formula, space group, case, observed, functional, remark, result
BaSrHgP2, #36, -, -, HSE06, -, frequency of the lowest Γ-point optical mode (negative values denote imaginary frequencies) 50.02 cm^-1
Ru4Hf3Si, #229, -, -, r2SCAN, -, ρ_calc 12.87 g/cm^3; mean distance to the closest neighbouring atom 2.727 Å; a 6.298 Å; average distance between Si and its 8 nearest neighbours 2.727 Å; average distance between Hf and its 8 nearest neighbours 2.727 Å
CaCu2Sn2, #12, uniaxial strain ∥ [001]: -1%, -, HSE06, -, D(E) averaged from about 0.2 eV below to about 0.2 eV above EF 0.285 states/eV per atom
ScIn2AlN4, P2/m, -, -, HSE06, -, calculated smallest direct gap 2.522 eV
LaAu2ZnAl2, #164, -, -, TM, -, calculated VBM–CBM gap 0.00 eV
Ta2NbMo3, #166, -, -, PET-OMAD-S (machine-learned potential), -, atomic volume 17.0 A^3/atom
YSH, #187, "biaxial ε∥ = -1.6%, (11-20) plane", -, r2SCAN, -, strain energy 5.843 meV atom⁻¹; mean in-plane normal stress in the tension-positive convention -3.819 GPa
scandium(III) selenide (Sc2Se3), #71, uniaxial strain ∥ [010]: +1%, "unstrained Sc2Se3 (Sc2S3 type, orthorhombic, Fddd): density 4.55 g/cm³ (298 K)", r2SCAN, -, a 3.825 Å; unit-cell parameter b 5.449 Å; cell parameter along the c axis 11.86 Å; ρ_calc 4.389 g/cm^3; mean distance to the closest neighbouring atom 2.687 Å; smallest first-neighbour distance of scandium 2.681 Å
zinc-blende CdS, F-43m, -, "CdS (wurtzite, P63mc): bulk modulus 62.7 GPa", AFQMC, -, bulk modulus 62 GPa
SrGeS2, #6, -, -, MS1, -, hole eff. mass (directional harmonic avg.) 0.658 m₀
PdAuAgIn, #119, "biaxial ε∥ = -2.4%, (100) plane", -, r2SCAN, -, frequency of the lowest Γ-point optical mode (negative values denote imaginary frequencies) 94.28 cm^-1
HfPdAgAl, #216, -, -, sX-LDA, -, calculated VBM–CBM gap 0.00 eV
CsLiGeF6, #149, -, -, SevenNet-l3i5 (machine-learned potential), -, frequency of the lowest Γ-point optical mode (negative values denote imaginary frequencies) 52.21 cm^-1
ordered Zr0.5Ti0.5Te2, #10, uniaxial strain ∥ [001]: -2%, -, HSE03+SOC, doubtful, D(E) averaged from about 0.2 eV below to about 0.2 eV above EF 0.237 states/eV per atom
K2InBiCl6, R3, +3.38% shear strain between [11-20] and [0001], -, r2SCAN, -, strain energy 0.817 meV atom⁻¹; shear stress component 0.227 GPa
TiW3N4, P-6m2, -, -, PBEsol, -, electrical resistivity at 300 K 27.1 uOhm cm
Na2LiTlI4, Cmmm, "+1% biaxial strain in the (010) plane, other dimensions held", -, RS-DDH, -, calculated VBM–CBM gap 4.33 eV
ZnFeSe2, #115, -, -, LDA, not the ground state, net magnetization 0.99 μ_B/atom
BeSn2ZnTe4, #12, -, -, r2SCAN, without LO-TO splitting, highest-frequency Γ mode without LO–TO splitting 277 cm^-1
Rb4SSe, P4/mmm, -, -, PBEsol, -, elastic tensor component C33 29.35 GPa; elastic tensor component C44 6.46 GPa; Voigt-Reuss-Hill Poisson ratio ν_VRH 0.302; longitudinal sound velocity vl (polycrystalline) 2.905 km s⁻¹; polycrystalline transverse sound velocity 1.546 km s⁻¹; Debye temperature from elastic constants 150.6 K
MgZn4Al2, C2/m, -, -, PBEsol, -, bulk modulus 74 GPa
orthorhombic silicon disulfide, #72, -, "highest zone-centre phonon 630 cm⁻¹ (bulk chain structure of edge-sharing tetrahedra, Raman)", rVV10, without LO-TO splitting, highest-frequency Γ mode without LO–TO splitting 589 cm^-1
ordered PtS0.75Se1.25, #156, "biaxial ε∥ = +3%, (0001) plane", -, rev-vdW-DF2, -, D(E) averaged from about 0.4 eV below to about 0.4 eV above EF 0.269 states/eV per atom
Cr2MoVN4, #156, "biaxial ε∥ = +0.8%, (0001) plane", -, MACE-MPA-0 (machine-learned potential), -, frequency of the lowest Γ-point optical mode (negative values denote imaginary frequencies) 120.5 cm^-1